Computed values

According to PET-OMAD-S (machine-learned potential), Ge3N4 (I-43d, no. 220) (-1.5% biaxial strain in the (111) plane) has a cell volume per atom of 11 Å³/atom.
According to DFT-PBEsol, In2AlN2Sb (Pm, no. 6) has a cell volume per atom of 19 Å³/atom.
Experimentally, HgI (I4/mmm) has a volume of 34.92 Å³/atom (150 K, diffraction). According to DFT (LDA), moschelite (HgI) (I4/mmm) has a cell volume per atom of 32 Å³/atom.
At the DFT-r2SCAN level, Ni4SiGe3 (Pm) shows a cell volume per atom of 13 Å³/atom.
At the DFT-PBEsol level, Pb2SnTiO6 (I4mm, no. 107) shows a cell volume per atom of 13 Å³/atom.
According to DFT-PBEsol, TiCrC2 (R-3m, no. 166) (+1.5% biaxial strain in the (11-20) plane) has a cell volume per atom of 9 Å³/atom.
According to DFT-PBE, SnBi2Te4 (I-4m2, no. 119) has a cell volume per atom of 37 Å³/atom.
According to DFT-PBEsol, ScLuO3 (R-3c, no. 167) has a cell volume per atom of 13 Å³/atom.
According to DFT-PBE, Al4SbPAs2 (Pm) (+1.5% uniaxial strain along [001]) has a cell volume per atom of 25 Å³/atom.
According to DFT-r2SCAN, HgZnSe2 (P3m1) has a cell volume per atom of 26 Å³/atom.
According to PET-OMat-S (machine-learned potential), WNbAl10 (P312, no. 149) has a cell volume per atom of 16 Å³/atom.
According to DFT-r2SCAN, Hf2TiVN4 (P4mm, no. 99) has a cell volume per atom of 11 Å³/atom.
At the PET-MAD-S 1.6 (machine-learned potential) level, AlHfN2F (P-6m2, no. 187) shows a cell volume per atom of 11 Å³/atom.
According to GFN1-xTB (tight binding), Ga3AlAs3Sb (Cm) (+1.6% uniaxial strain along [001]) has a cell volume per atom of 25 Å³/atom.
According to DFT-r2SCAN, GeSiO4 (Imm2, no. 44) has a cell volume per atom of 19 Å³/atom.
According to MACE-MPA-0+D3(BJ) (machine-learned potential), NaSb2NbO6 (P4mm, no. 99) has a cell volume per atom of 15 Å³/atom.
At the rigid-ion Morse (force field) level, MgZnGe2O6 (Cm, no. 8) shows a cell volume per atom of 11 Å³/atom.
Measurements on Si3N4 (P63/m) find a volume of 10.40 Å³/atom (295 K, diffraction). At the PET-MAD-S 1.6 (machine-learned potential) level, willemite-II Si3N4 (I-43d, no. 220) shows a cell volume per atom of 10 Å³/atom.
At the DFT-PBEsol level, ZnGaAlO4 (Imma, no. 74) (+1.5% biaxial strain in the (100) plane) shows a cell volume per atom of 10 Å³/atom.
At the DFT-PBEsol level, Ti4Si3Ge (Fmmm, no. 69) (-2.4% uniaxial strain along [001]) shows a cell volume per atom of 14 Å³/atom.
At the PET-OMat-S (machine-learned potential) level, Ba2ZnTeO6 (Fm-3m, no. 225) shows a cell volume per atom of 14 Å³/atom.
At the DFT-PBE level, InGaS2 (P4/mmm) shows a cell volume per atom of 21 Å³/atom.
As measured, unstrained NaH (Fm-3m) has a volume of 14.53 Å³/atom (diffraction). According to PET-OMAD-S (machine-learned potential), NaH (Fm-3m) (-2.25% biaxial strain in the (001) plane) has a cell volume per atom of 13 Å³/atom.
At the PET-OMat-S (machine-learned potential) level, CoPt2Al (R3m) shows a cell volume per atom of 14 Å³/atom.
According to PW91, CaZn2Cu3 (Cmmm) (-1.5% uniaxial strain along [100]) has a cell volume per atom of 16 Å³/atom.
At the DFT-r2SCAN level, TiNbN2 (P4/mmm) shows a cell volume per atom of 10 Å³/atom.
At the DFT (LDA) level, MnFeCo6 (P4/mmm, no. 123) (-0.8% uniaxial strain along [110]) shows a cell volume per atom of 10 Å³/atom.
Experiment gives Li7Sn2 (Cmmm) a volume of 17.84 Å³/atom (diffraction). At the r2SCAN+rVV10 level, Li7Sn2 (Cmmm, no. 65) shows a cell volume per atom of 18 Å³/atom.
At the rev-vdW-DF2 level, Sn2SiC (P-6m2, no. 187) shows a cell volume per atom of 25 Å³/atom.
According to DFT-PBEsol, HfTi5Si6 (Pmmm) has a cell volume per atom of 15 Å³/atom.
According to PET-OMAD-S (machine-learned potential), Cr3Ge (Pm-3n) (-2% biaxial strain in the (001) plane) has a cell volume per atom of 11 Å³/atom.
In the lab, CsCl (Fm-3m) shows a volume of 43.24 Å³/atom (diffraction). At the DFT (LDA) level, rock-salt CsCl shows a cell volume per atom of 38 Å³/atom.